We ran PBE on AgCu2Al (F-43m) and found that its cell volume per atom is 14.1 Å³/atom.

We ran PET-MAD-S 1.6 (machine-learned potential) on Ti5Nb (Pmmm) (biaxially strained by -2.4% in the (010) plane) (remark: doubtful: it relaxed to a cell whose proportions differ from the given one's by over 8%) and found that its cell volume per atom is 17.6 Å³/atom.

We ran PBE on antiperovskite Cr3GaN (Pm-3m) (-1.5% uniaxial strain along [111]) and found that its cell volume per atom is 11.1 Å³/atom.

When MgGa2As2 (R-3m) is calculated with WC, the cell volume per atom is 21.6 Å³/atom.

We ran RPBE on WAg (Cmmm) and found that its cell volume per atom is 17.2 Å³/atom.

We ran PBEsol on CuCd (Pm-3m) (biaxially strained by +1.5% in the (001) plane) and found that its cell volume per atom is 15.4 Å³/atom.

We ran PET-OMat-S (machine-learned potential) on CsGeI2Br (Fmmm) and found that its cell volume per atom is 41.0 Å³/atom.

We ran r²SCAN on ordered Sc0.5Ga0.5N (P4/mmm) (P = 6 GPa) and found that its cell volume per atom is 10.3 Å³/atom.

When NbMo2ReS8 (P-6m2) is calculated with PBE+D3(BJ), the cell volume per atom is 17.6 Å³/atom.

We ran PET-OMAD-S (machine-learned potential) on ordered Sn0.375Si0.125Ge0.5 (Amm2) (under uniaxial strain of +0.8% in the [001] direction) and found that its cell volume per atom is 26.7 Å³/atom.

When Al is calculated with PBEsol, the cell volume per atom is 16.1 Å³/atom. Experiment gives it a volume of 16.41 Å³/atom (diffraction).

When Zn3Te2S (Cmc21) is calculated with MACE-MPA-0+D3(BJ) (machine-learned potential), the cell volume per atom is 25.1 Å³/atom.